Computed values

Compound  Space group  Case  expt.  Method  Remark  Calculated band gap E_g [eV]
TaNbN  P4/nmm, tetragonal  +1.6% uniaxial deformation along [110], cell otherwise fixed  -  DFT-PBE  -  0.00
CoCu  R-3m, rhombohedral  uniaxial [11-20] strain of +1.5%  -  DFT-PBE  -  0.00
CoClBr  -  sheet  -  DFT-r2SCAN  -  1.31
Al2AsP  P-4m2  +3% uniaxial strain along [001]  -  DFT (LDA)  -  0.97
ZrTiSn2S8  C2/m, monoclinic  -  -  AM05  -  0.16
InAlN2  I-42d, tetragonal  +1.2% biaxial strain parallel to (001)  Al0.5In0.5N (alloy, wurtzite, P63mc): optical gap 2.56 eV (film, sputtered on sapphire, degenerate n-type 10^20-10^21 cm-3, Burstein-Moss shifted)  PBEsol+D3(BJ)  -  1.34
trigonal Se  P3221  -  band gap 1.8 eV (grey (trigonal))  LDA (VWN)  -  0.38
Si3ZrO8  Cmmm, orthorhombic  -  -  DFT-r2SCAN  -  2.32
Al3GaS6  R3, rhombohedral  uniaxial [0001] strain of +2.25%  -  HSE06@PBE  -  2.59
PbZnSSe  P3m1, trigonal  -  -  GW (G₀W₀@PBEsol)  -  0.69
ZrHfMo4N6  P-3m1  -3% uniaxial strain along [0001]  -  DFT-PBE  -  0.00
MoW3S8  R3m, rhombohedral  -1.5% biaxial strain parallel to (0001)  Mo0.25W0.75S2 (R3m): optical gap 1.9 eV (nanostructure, 1 layer, 295 K, reflectance contrast)  DFT (LDA)  -  0.82
TiO2  P4_2/mnm, tetragonal  using the GeO2 cell parameters  unstrained TiO2 (rutile, P42/mnm): band gap 3.05 eV  GW (G₀W₀@PBEsol)  -  3.46
Al2InN3  I4/mmm, tetragonal  using the Sc2InN3 cell parameters  -  DFT-PBE  -  0.69
KTlBr2  P-3m1, trigonal  -  -  GW (G₀W₀@PBE)  -  4.93
Ga4TeSeS2  P3m1  -1.2% biaxial strain in the (0001) plane  -  PBEsol0  -  1.65
HgF2  Fm-3m  on the lattice of CdF2  -  DFT-PBEsol  -  0.66
SrZnOTe  Cmcm, orthorhombic  -  -  DFT-PBE  -  0.64
Cu4OS  P-43m, cubic  uniaxial [111] strain of +2%  -  GW (G₀W₀@LDA)  -  1.72
ScGa3Al2N6  Cm, monoclinic  uniaxial [100] strain of +1.5%  -  optB88-vdW  -  2.68
SnGe2Se3  Cm, monoclinic  +4.5% shear, axes [001] and [010]  -  DFT-PBE  doubtful: the gap is so narrow that the bands may be crossed or inverted  0.08
LuInN2  P4/mmm, tetragonal  using the LaInN2 cell parameters  -  DFT-r2SCAN  -  0.00
ZrTi6N7  C2/m, monoclinic  +1.6% biaxial strain parallel to (001)  -  DFT-PBEsol  -  0.00
Sr2HfSnO6  P4/m, tetragonal  -  -  HSE06@PBE  -  4.96
Hg2AsBr  R-3m, rhombohedral  using the Hg2PBr cell parameters  -  DFT-PBE  -  0.00
TiMo  Cmmm, orthorhombic  uniaxial [001] strain of +3%  -  DFT-r2SCAN  -  0.00
InGaN2  P3m1  -  In0.5Ga0.5N (alloy, wurtzite, P63mc): band gap 1.75 eV (film, 295 K, optical absorption)  DFT-HSE06  -  1.09
AlBP2  P3m1, trigonal  -  -  HSE06@PBE  -  1.09
Y3InN4  R-3m, rhombohedral  -  -  r²SCAN0  -  2.87
YScInN3  Imm2, orthorhombic  -  -  DFT-PBEsol  -  1.13
Ga3AlN4  P3m1, trigonal  under 5 GPa pressure  Al0.25Ga0.75N (alloy): optical gap 4.2 eV (film, nanostructure, 10 K, approximate absorption edge, waveguide layer in GaN quantum dot heterostructure, photoluminescence excitation)  HSE06@PBE  -  3.87
WSeS  P-6m2, hexagonal  -  WSeS (P3m1): optical gap 1.84 eV (film, 1 layer, photoluminescence band centre)  HSE06@PBE  -  0.98